AlGa$_2$N$_3$ (space group No. 119), under 7.5 GPa by DFT-LDA -> theoretical lowest direct bandgap 2.886 eV [experiment: AlGa2N3 (alloy, P63mc): band gap = 4.09 eV (film, photoluminescence peak)]
ordered Al$_{0.25}$In$_{0.5}$Ga$_{0.25}$Te$_{0.5}$Se$_{0.25}$S$_{0.25}$ (space group No. 8) by HISS (remark: doubtful: it includes the strain energy of another functional's geometry) -> formation energy referenced to the Cm phases of In$_3$GaTe$_2$SeS and Al$_3$GaTe$_2$SeS 1.350 meV/atom
In$_4$BSb$_5$ (space group No. 44), biaxially strained by +0.5% in the (001) plane by DFT (PBEsol) -> theoretical band gap E$_g$ 0.0 eV
TiSi$_3$O$_8$ (space group No. 12) by HLE17 -> theoretical lowest direct bandgap 1.899 eV